## CoFe [No. 166]
SevenNet-0 (machine-learned potential) results
volume per atom: 11.5 Å^3/atom
expt.: CoFe (Pm-3m): volume = 11.66 Å³/atom (diffraction)